Computed values

Crystal	Space group	System	observed	Functional	Result
GaAlO3	R3	+2.25% biaxial strain in the (0001) plane, other dimensions held	-	PET-OMat-S (machine-learned potential)	ΔE vs. the undeformed cell 15.19 meV/atom; average in-plane stress (tensile positive) 10.52 GPa
W3Hf2Si10	C2/m	-	-	revTPSS	mean density of states in a window of roughly ±0.4 eV centred on EF 0.268 states/eV per atom
InGa2AlP4	Cm	-	-	HSE06@PBE	calculated smallest direct gap 2.051 eV
Ti2ZrS3Se3	P3m1	-	-	PBE+D3(BJ)	formation enthalpy -1.32 eV atom⁻¹
Pd3Cu3Sn2	Pmm2	-	-	SevenNet-l3i5 (machine-learned potential)	lowest optical phonon frequency at Γ (imaginary shown as negative) 56.44 cm-1
RuPt2NiSi4	Pm	-	-	PBEsol	formation enthalpy -0.71 eV atom⁻¹
K2VCS	P-6m2	-	-	SevenNet-0 (machine-learned potential)	volume 23.2 Å^3/atom
AlSb	Immm	-	AlSb (F-43m): volume = 28.86 Å³/atom (diffraction)	PBE	volume 23.2 Å^3/atom
Ga5Te3S2	I4/mmm	at 4 GPa	-	PBE+D3(BJ)	change in cell volume -6.303 %
HfF2I2	Cmmm	+1.6% uniaxial strain along [100], other dimensions held	-	PBE+D3(BJ)	⟨dNN⟩ 2.340 angstrom; minimum first-shell distance around F 2.069 angstrom; maximum distance from F to its first-shell neighbors 2.104 angstrom
ScHfFe4	F-43m	-1.5% biaxial strain in the (110) plane	-	PBEsol	net spin moment 0.92 Bohr magnetons per atom
AlCo2	Fd-3m	-	-	PBEsol	ρ 6.862 g/cm3; ⟨dNN⟩ 2.447 angstrom; unit-cell parameter a 6.545 angstrom; average nearest-neighbor distance at the 16-coordinate Al site 2.744 angstrom